r2SCAN+D3(BJ) gives a nanosheet of BiSbTe$_{3}$ an ionization energy of 5.41 eV.
PBE+D3(BJ) predicts that MoW$_{3}$Se$_{6}$Te$_{2}$ (Pm, No. 6) has a lattice constant a of 5.758 Å, a lattice constant b of 3.329 Å and a lattice constant c of 13.09 Å.
As measured, undoped Al4C3 (R-3m) has a band gap of 2.3 eV (single crystal, optical absorption). PBEsol gives a neutral carbon-on-aluminum antisite (4-fold site) in rhombohedral Al$_{4}$C$_{3}$ (R$\bar{3}$m, No. 166) (under -1.5% of biaxial strain in the (0001) plane, 28-atom cell) (remark: doubtful: the moment doesn't fit the electron count, so bands are partly filled on this k-mesh) a computed widest gap near the Fermi level of 0.624 eV and a computed gap between filled and empty levels of 0.000 eV.
LDA gives ordered Al0.6In0.2Ga0.2P0.6As0.4 (Pm) a mean electron mass of 0.14 m_e.
MACE-MPA-0 (machine-learned potential) predicts that Al4As3P (P-43m) has a shear modulus (Hill average) of 38.31 GPa, a Young's modulus (Hill average) of 100.4 GPa, a highest zone-centre vibration of the computed cell of 368.6 cm⁻¹, an energy of mixing from AlAs and AlP in the F-43m structure of 5.779 meV/atom, a Poisson's ratio (Hill average) of 0.311 and a Vickers hardness (empirical estimate) of 5.785 GPa.
HSEsol gives tetragonal zircon VBiO$_{4}$(1 1 0) (10.3 Å film) a computed band gap of 3.71 eV.
PBEsol gives the lanthanum lutetium oxide LaLuO$_{3}$ (P2$_{1}$/m, No. 11) a lattice constant a of 5.798 Å, a lattice constant b of 3.729 Å, a lattice constant c of 6.566 Å, a density of 8.466 g/cm³, a mean distance to the nearest neighbour of 2.238 Å and a β of the conventional cell of 90.70 °.
In experiments on bulk ZnSe (F-43m), the band gap is 2.71 eV (direct). HSE06@PBE gives zincblende ZnSe(1 1 0) (15.9 Å film) a computed band gap of 2.64 eV.
PBE gives the (0001) surface of C40 VSi2 (P6222) (10.6 Å film) (remark: doubtful: it includes the strain energy of another functional's geometry) a surface energy of 2.08 J/m2.
PBE predicts that PbSiC$_{2}$(11$\bar{2}$0) (P6$_{3}$mc, No. 186) (6.8 Å film) has a mean distance to the nearest neighbour of 1.822 Å, a distance between the film's outermost nuclei of 6.713 Å and a shortest distance between two atoms of 1.380 Å.
PBE+D3 gives a chlorine-for-oxygen substitution (4-fold site) in yavapaiite-type BaGeP$_{2}$O$_{8}$ (C2/m, No. 12) (1 in 24) (remark: doubtful: it includes the strain energy of another functional's geometry) a substitution energy of 4.09 eV.
r²SCAN gives AlIn$_{5}$As$_{5}$P (Pmm2, No. 25) a mean electron mass of 0.04 m_e.
r2SCAN+D3(BJ)-ATM gives δ-SnAu(10$\bar{1}$0) (7.6 Å film) (remark: doubtful: it includes the strain energy of another functional's geometry) a surface energy of 0.75 J/m2.
r2SCAN+D3(BJ) predicts that an arsenic-for-sulfur substitution in Hf$_{2}$SSe$_{2}$Te (P3m1, No. 156) (1 in 4) has a density of states within about 0.4 eV of the Fermi level of 0.186 states/eV per atom.
MACE-MPA-0 (machine-learned potential) gives Sn$_{3}$Ge$_{3}$N$_{8}$ (P$\bar{6}$, No. 174) a volume of 14.7 Å³/atom.
In experiments on bulk Mg2Si (Fm-3m), the smallest direct gap is 2.17 eV. PBEsol predicts that the (1 1 0) facet of magnesium silicide Mg$_{2}$Si (Fm$\bar{3}$m, No. 225) (8.9 Å film) has a computed smallest direct gap of 0.525 eV.
Stillinger-Weber (force field) predicts that the cadmium zinc selenide CdZnSe$_{2}$ (R3m, No. 160) has a volume of 25.1 Å³/atom.
PBEsol gives the (10$\bar{1}$0) facet of MgAl intermetallic (R$\bar{3}$m, No. 166) (8.8 Å film) (remark: doubtful: it includes the strain energy of another functional's geometry) a surface energy of 0.82 J/m2.
PBE predicts that a neutral tellurium vacancy defect in pyrite-type CuTe$_{2}$ (24-atom cell) has a mean outward shift of the defect site's first shell of neighbours of 0.160 Å and a largest shift of a host atom of 0.182 Å.
PBE predicts that a neutral rhenium vacancy defect in ReSTe (I$\bar{4}$m2, No. 119) (24-atom cell, from the pure elements) has a defect formation energy of 2.19 eV.
MACE-MPA-0 (machine-learned potential) predicts that the magnesium cadmium zinc oxide MgCd$_{3}$Zn$_{2}$O$_{6}$ (P3m1, No. 156) has an elastic Debye temperature of 388.9 K.
PBE predicts that the zirconium tungsten ruthenium silicide Zr$_{3}$WRu$_{2}$Si$_{3}$ (Amm2, No. 38) has a lowest optical phonon at the zone centre (negative if imaginary) of 121.3 cm⁻¹.
WC predicts that the (010) surface of GaAlSb2 (Cm) (8.4 Å film) has a density of states within about 0.2 eV of the Fermi level of 0.346 states/eV per atom.
PBEsol predicts that a neutral Zn vacancy (site 4 of 4) in Zn4S3Se (P3m1) (32-atom cell) (remark: doubtful) has a net spin moment of the cell of 0.184 μB and a largest spin moment on one atom of 0.030 μB.